First-principles data

We ran WC on PtNi3SiGe3 (space group Pm, #6) and found that its calculated band gap is 0.00 eV.

Experiment gives SiO2 (P42/mnm) an optical gap of 8.75 eV (single crystal, 290 K, optical absorption threshold). When stishovite (silica) (space group P4_2/mnm, #136) is calculated with LDA, the calculated band gap is 5.76 eV.

We ran PBE0@PBE on ordered Ga0.2Al0.8P (space group Imm2, #44) (uniaxial strain ε = +1% along [010]) and found that its calculated band gap is 2.84 eV.

We ran LDA on SnGeSi4O12 (space group C2, #5) (+2% biaxial strain parallel to (001), zero out-of-plane strain) and found that its calculated band gap is 3.45 eV.